{"formula": "KNaBi₂Hf₄O₁₂", "sg": "Pmm2, #25", "case": "+1% (100) biaxial strain", "xc": "PBEsol", "hole effective mass mh* harmonically averaged over directions [m_0]": 1.797, "mean in-plane stress (negative in compression) [GPa]": 2.533}
{"formula": "nickel trialuminide (NiAl₃)", "sg": "R3̄m, #166", "case": "+1.5% (0001) biaxial strain", "xc": "LDA", "electronic density of states near the Fermi level (within about 0.2 eV) [states/eV per atom]": 0.301, "mean in-plane stress (negative in compression) [GPa]": 2.384}
{"formula": "Lu₄RuCo₆Ge₆", "sg": "Im3̄m, #229", "xc": "PBE", "net spin moment [μB per atom]": 0.00}
{"formula": "SbVSe₄", "sg": "P6̄m2, #187", "xc": "LDA", "net spin moment [μB per atom]": 0.14}
{"formula": "Co2FeAl", "sg": "Fm-3m", "xc": "PW91", "average electron speed at the Fermi level [10⁵ m/s]": 6.279, "maximum site-projected spin moment [μB]": 2.724, "experiment": "CoFe0.5Al0.5 (Pm-3m): ordered moment = 2.68 μB (film, 10 nm, for Fe, 300 K, XMCD sum rules)"}
{"formula": "fluorite-type magnesium fluoride", "xc": "PBEsol", "Voigt–Reuss–Hill shear modulus [GPa]": 38.24, "isotropic Young's modulus in the Voigt–Reuss–Hill (VRH) scheme [GPa]": 103.1, "c11 [GPa]": 279.7, "c12 [GPa]": 29.21, "c44 [GPa]": 12.19, "experiment": "MgF2 (P42/mnm): shear modulus = 53.9 GPa; MgF2 (tetragonal, P42/mnm): Young's modulus = 138.5 GPa"}
{"formula": "HfTiS₂Se₂", "case": "sheet, uniaxial Δa/a0 = +0.5%, with a the shortest lattice vector", "xc": "PBEsol", "remark": "doubtful", "WF [eV]": 5.43}
{"formula": "GeSiO4", "sg": "I41md", "xc": "PBE", "hole effective mass mh* harmonically averaged over directions [m_0]": 1.312}
{"formula": "SiGe", "sg": "R-3m", "case": "+2% uniaxial strain along [11-20], other dimensions held", "xc": "PBEsol", "remark": "without LO-TO splitting", "highest Γ-point phonon frequency [1/cm]": 461, "experiment": "Si0.5Ge0.5 (diamond-type random alloy, Fd-3m): highest zone-centre phonon = 490 cm⁻¹ (film, 300 K, Raman scattering)"}
{"formula": "PbSb2S2Te2", "sg": "R-3m", "xc": "r2SCAN+rVV10+SOC", "cell volume per atom [Å³ per atom]": 28.8}
{"formula": "Li₂Co₁₂As₃P₄", "sg": "P6̄, #174", "xc": "PBE", "unit cell dimension a [Å]": 9.065, "c lattice constant [Å]": 3.517}
{"formula": "CaCoO₂", "sg": "P4/mmm, #123", "case": "+2% [100] uniaxial strain", "xc": "PW91", "net spin moment [μB per atom]": 0.48}
{"formula": "CdMn2Te3", "sg": "P3m1", "xc": "r2SCAN", "remark": "doubtful: it includes the strain energy of another functional's geometry", "E_f [eV atom⁻¹]": -0.49}
{"formula": "ScAlBN₃", "sg": "Cmcm, #63", "xc": "r2SCAN+rVV10", "remark": "doubtful", "hole effective mass mh* harmonically averaged over directions [m_0]": 0.527}
{"formula": "PtCoSi₂", "sg": "Pmc2₁, #26", "case": "-1.2% [100] uniaxial strain", "xc": "PBE", "cell volume per atom [Å³ per atom]": 13.4}
{"formula": "B2SbAs", "sg": "P-4m2", "case": "on the lattice of B2SbP", "xc": "PBEsol", "Voigt–Reuss–Hill shear modulus [GPa]": 111.9, "isotropic Young's modulus in the Voigt–Reuss–Hill (VRH) scheme [GPa]": 274.6, "c11 [GPa]": 335.9, "c12 [GPa]": 53.89, "c13 [GPa]": 109.4}